Calculated properties

Ti5Al2C3 (space group R-3m), -1% uniaxial strain along [0001] | PET-MAD-S 1.6 (machine-learned potential) | volume: 13 Å³ per atom
trigonal ordered Si0.5Sn0.5 (space group P3m1), under biaxial strain of +3% in the (0001) plane | GFN1-xTB (tight binding) | volume: 28 Å³ per atom
Zr2GeSiO8 (space group I-4), +3% biaxial strain in the (110) plane | PET-OMat-S (machine-learned potential) | volume: 11 Å³ per atom
hexagonal ordered Hg0.5Zn0.5Se (space group P63mc) | DFT-LDA | volume: 25 Å³ per atom
cubic intermetallic TiNbRu2 (space group Fm-3m) | r²SCAN | volume: 15 Å³ per atom
tetragonal strontium tin niobium oxide (SrSnNb2O6) (space group P4/mmm) | DFT-LDA | volume: 13 Å³ per atom
rhombohedral ordered In0.4Al0.6P0.4As0.6 (space group R3m) | r²SCAN | volume: 24 Å³ per atom
orthorhombic ordered InAs0.5Sb0.5 (space group Pmc21) | GGA-PBE | volume: 33 Å³ per atom
orthorhombic ordered Al0.5Ga0.5P0.5As0.5 (space group Fmm2) | GGA-PBEsol | volume: 22 Å³ per atom
cubic KMnF3 | GGA-PBEsol | volume: 14 Å³ per atom [measured: volume 14.65 Å³/atom (293 K, diffraction)]
tetragonal ordered Al0.5Ga0.5Sb (space group P-4m2) | GGA-PBE | volume: 30 Å³ per atom
orthorhombic intermetallic LuYZrTa (space group Pmm2), pressure: 2 GPa | GGA-PBEsol | volume: 23 Å³ per atom
trigonal mercury tin selenide (HgSnSe3) (space group P3m1), uniaxially strained by +2.4% along [11-20] | DFT-LDA | volume: 24 Å³ per atom
spinel Sn3N4 | GGA-PBEsol | volume: 13 Å³ per atom
cubic intermetallic Ru3Rh (space group Pm-3m) | optB86b-vdW | volume: 14 Å³ per atom
Ag2CuSn (space group Pmm2), at 10 GPa | PET-MAD-S 1.6 (machine-learned potential) | volume: 16 Å³ per atom
La2AuAl3Si3 (space group Amm2), at 1 GPa | GGA-PBEsol | volume: 21 Å³ per atom
tetragonal ordered Hg0.5Cd0.5Se0.5Te0.5 (space group P4/mmm) | GGA-PBEsol | volume: 25 Å³ per atom
cubic thallium bromide (TlBr) (space group F-43m) | r²SCAN | volume: 51 Å³ per atom [measured: TlBr (Pm-3m): volume 31.52 Å³/atom (diffraction)]
tetragonal intermetallic Ru5Cu2Al7 (space group P4/mmm) | PET-OMat-S (machine-learned potential) | volume: 13 Å³ per atom
trigonal calcium manganese antimonide (CaMn2Sb2) (space group P-3m1) | PET-OMat-S (machine-learned potential) | volume: 27 Å³ per atom
rhombohedral lead tin selenide (Pb4Sn3Se7) (space group R-3m), under biaxial strain of +1% in the (0001) plane | MACE-MPA-0 (machine-learned potential) | volume: 29 Å³ per atom
Sn4GeSi3 (space group Pmm2), +1.2% biaxial strain in the (010) plane | GGA-PBE | volume: 29 Å³ per atom
Ca2MgPbGe2 (space group P-4m2), -2.4% biaxial strain in the (110) plane | MACE-MPA-0 (machine-learned potential) | volume: 27 Å³ per atom